* Sr2LiAuIn4 (#38): MACE-MPA-0 (machine-learned potential) volume 26 Å³ per atom
* TaNiCu2 (#59): EAM (force field) volume 12 Å³ per atom
* MnFePtNi (P4mm), at 3 GPa: PBEsol (remark: not the ground state) volume 13 Å³ per atom
* Sr2Sc2O5 (#123): r2SCAN volume 14 Å³ per atom
* Cr2TaZrC4 (#10): MACE-MPA-0 (machine-learned potential) (remark: not the ground state) volume 10 Å³ per atom
* MgCd2Ni2O5 (#8): r2SCAN volume 12 Å³ per atom
* TiPt2Al4 (R-3m), -1.5% biaxial strain in the (11-20) plane: SevenNet-l3i5 (machine-learned potential) volume 16 Å³ per atom
* Au2CdGeS4 (#31), +1.6% biaxial strain in the (100) plane: PBEsol volume 23 Å³ per atom
* C10H10Cl2HgN6O2 (#2), at 0.5 GPa: optPBE-vdW volume 11 Å³ per atom [expt.: C10H10Cl2HgN6O2 (P-1) at ambient pressure: volume = 11.54 Å³/atom (298 K, diffraction)]
* rhombohedral perovskite LaNiO3, +3% biaxial strain in the (0001) plane: r2SCAN volume 12 Å³ per atom [expt.: unstrained LaNiO3 (R-3c): volume = 11.30 Å³/atom (diffraction)]
* EuZnIn (#44), +0.8% biaxial strain in the (001) plane: SevenNet-0 (machine-learned potential) volume 26 Å³ per atom
* LuAgMo2O8 (#164), at 15 GPa: HSE06 volume 14 Å³ per atom
* Ag3CuIn2 (Amm2): SevenNet-l3i5 (machine-learned potential) volume 19 Å³ per atom
* CoPt7 (#225), +2% biaxial strain in the (001) plane: SevenNet-0 (machine-learned potential) volume 15 Å³ per atom
* ordered AgCl0.5I0.5 (#156), +0.5% uniaxial strain along [11-20]: PET-OMAD-S (machine-learned potential) volume 30 Å³ per atom
* WMo15 (Pm-3m): r2SCAN volume 16 Å³ per atom